DFT results

Compound  Space group  System  Theory  Remark  Result  observed
CuC2N2Te2  C2/m  -  PBE+D3(BJ)  -  DOS within ~0.2 eV of EF 0.114 states/eV per atom  -
monoclinic AuCu4Al5  Cm  -  PBEsol  -  DOS within ~0.2 eV of EF 0.222 states/eV per atom  -
Ta2O5  Pmm2  +1.6% biaxial strain in the (001) plane  LDA  -  unit cell dimension a 3.874 angstrom; b-axis lattice constant 7.359 angstrom; c-axis length 6.101 angstrom; crystallographic density Dx 8.438 g/cm^3; mean nearest-neighbor separation 1.939 angstrom; minimum first-shell distance around Ta 1.920 angstrom  unstrained Ta2O5 (phase not stated): density = 8.2 g/cm³ (given as specific gravity)
hexagonal Cd3In2Ge3C2  P-6m2  at 3 GPa  PET-OMat-S (machine-learned potential)  -  mean atomic volume 21 Å³/atom  -
beta-Ga2O3  C2/m  -  GFN1-xTB (tight binding)  -  mean atomic volume 11 Å³/atom  volume = 10.44 Å³/atom (273 K, diffraction)
trigonal MnFePtNi9  P3m1  -  LAK  -  total magnetic moment per atom 1.2 μ_B/atom  -
orthorhombic LaNbO4  Cmmm  -  PBEsol  -  mh* (harmonic average over directions) 1.311 m0  -
nitratine (NaNO3)  R-3c  -1.5% biaxial strain in the (11-20) plane  PBE  doubtful  mh* (harmonic average over directions) 6.961 m0  -
monoclinic AlIn3O6  Pm  -  SevenNet-l3i5 (machine-learned potential)  -  frequency of the lowest Γ-point optical mode (negative values denote imaginary frequencies) 56.03 cm⁻¹  -
phosgenite-type Pb2CO3Br2  -  at 7.5 GPa  PBEsol  -  mean atomic volume 17 Å³/atom  Pb2CO3Br2 (P4/mbm) at ambient pressure: volume = 19.67 Å³/atom (diffraction)
Hf2S2SeTe  P3m1  -  r2SCAN+D3(BJ)  -  DOS within ~0.2 eV of EF 0.220 states/eV per atom  -
RuNb3O8  R-3  -  AM05  doubtful: it includes the strain energy of another functional's geometry  formation enthalpy -2.0 eV per atom  -
tetragonal SiO2  P4_12_12  at 6 GPa  non-SCC DFTB (tight binding)  -  mean atomic volume 10 Å³/atom  SiO2 (P3221) at ambient pressure: volume = 12.56 Å³/atom (diffraction)
β-Ti  -  -  r2SCAN+rVV10  -  bulk elastic modulus 102 GPa  bulk modulus = 89.6 GPa (β, adiabatic, just above the transformation temperature to the β-phase)
orthorhombic SrCaHf2O6  Amm2  -  rev-vdW-DF2  doubtful: it includes the strain energy of another functional's geometry  formation enthalpy -3.6 eV per atom  -
cotunnite-type CaH2  -  -  PBE+D3(BJ)  -  mean atomic volume 11 Å³/atom  volume = 12.25 Å³/atom (150 K, diffraction)
TaNbMo2S8  Imm2  +2% biaxial strain in the (010) plane, other dimensions held  rev-vdW-DF2  -  energy difference ΔE with respect to the unstrained lattice 12.20 meV per atom; average of the two in-plane principal stresses (tension taken as positive) 5.080 GPa  -
rhombohedral MgGa2O4  R3m  -  r2SCAN+D4  -  calculated minimum direct band gap 2.954 eV  -
tetragonal PtSb2  I4/mmm  -  rSCAN  -  DOS within ~0.2 eV of EF 0.399 states/eV per atom; ⟨vF⟩ 7.856 10⁵ m/s  -
t-Se  -  +1% uniaxial strain along [11-20]  r2SCAN+D3(BJ)  -  energy difference ΔE with respect to the unstrained lattice 0.052 meV per atom; uniaxial stress (tension positive) 0.103 GPa  -
cubic Nb3Sb  Pm-3n  +2% uniaxial strain along [110]  PET-MAD-S 1.6 (machine-learned potential)  -  energy difference ΔE with respect to the unstrained lattice 4.375 meV per atom; uniaxial stress (tension positive) 3.731 GPa  -
NbSSe  -  two-dimensional crystal  PBE  -  DOS within ~0.2 eV of EF 0.934 states/eV per atom  -
rhombohedral Zr4WC5  R-3m  +2.4% uniaxial strain along [0001]  CHGNet 0.3.0 (machine-learned potential)  -  mean atomic volume 13 Å³/atom  -
cubic Ag2Se  Fm-3m  -  PET-OMAD-S (machine-learned potential)  without LO-TO splitting  top zone-centre optical mode 81 cm⁻¹  -